First-principles data

Compound  Space group  System  Functional  Remark  Theoretical bandgap energy [eV]  measured
YGa2InN4  I-4m2, no. 119  -  rVV10  -  0.23  -
HgGeTe2  -  2D slab  HSE  -  0.19  -
Zn4S3Se  P3m1, no. 156  -  SCAN  doubtful: the cell isn't fully relaxed  2.16  -
W5Mo2C7  Cm, no. 8  +2.4% uniaxial strain along [001]  r²SCAN  -  0.00  -
InGaAl2P4  Pm  +6.75% shear strain between [001] and [100]  DFT-LDA  -  1.14  -
Hf2SnSiO8  I-4m2  -  GGA-PBE  -  3.36  -
nickel phosphorus trisulfide  C2/m, no. 12  +3.6% uniaxial strain along [010]  DFT-LDA  not the ground state  0.00  unstrained NiPS3 (C2/m): band gap = 1.6 eV
vanadium(V) oxide  P-1, no. 2  +1% biaxial strain in the (100) plane  HSE  -  3.12  unstrained V2O5 (layered bulk V2O5, Pmmn): optical gap = 2.35 eV (optical measurement from earlier literature)
VIrS4  P21/c, no. 14  at 5 GPa  GGA-PBE  -  0.00  -
WNi2Al  Fm-3m, no. 225  -  revPBE  -  0.00  -
Hf2ZrTiO8  P2/m, no. 10  -  HSE  -  3.90  -
Pb2HfTiO6  P4mm, no. 99  -  SCAN  -  2.83  -